Simulation summary

At the DFT-r2SCAN level, TiPd6Sb in P4/mmm shows a bulk modulus of 177 GPa. According to DFT-r2SCAN, Mg(IO3)2 in P21 has a bulk modulus of 34 GPa. When it is measured, the bulk modulus is 22.2 GPa (powder, high-pressure XRD).